First-principles data

According to DFT-PBEsol, In2Ni (P-3m1) has a density of states within about 0.2 eV of the Fermi level of 0.614 states/eV per atom and a mean Fermi velocity of 5.947 10⁵ m/s.
At the PBE+D3 level, Zn2GeSiN4 (Pc) (+1.5% biaxial strain in the (001) plane) shows an electron effective mass of 0.25 electron masses.
At the DFT (LDA) level, alpha-BeCl2 (Ibam) (remark: without LO-TO splitting) shows a highest zone-center phonon of 706 cm⁻¹.
According to DFT (LDA), VLi4O4 (I-4) has a density of states within about 0.2 eV of the Fermi level of 0.516 states/eV per atom, a spin polarisation near the Fermi level of 92.99 % and a largest spin moment on one atom of 0.768 μB.
According to AM05, ScGaN2 (R-3m) has a calculated band gap of 0.75 eV.
At the SevenNet-0 (machine-learned potential) level, AlScGaInSe6 (Cm) shows a bulk modulus of 35 GPa.
When AlAs (F-43m) is measured, the volume is 22.67 Å³/atom (diffraction). At the DFT-PBEsol level, SC16 AlAs shows a volume of 21.0 Å³ per atom.
At the DFT (LDA) level, SnCdSb2 (R3m) (+0.75% uniaxial strain along [1-100]) shows a density of states within about 0.2 eV of the Fermi level of 0.212 states/eV per atom, a mean Fermi velocity of 4.720 10⁵ m/s, an energy relative to the unstrained cell of 0.243 meV/atom and a uniaxial stress, positive in tension of 0.287 GPa.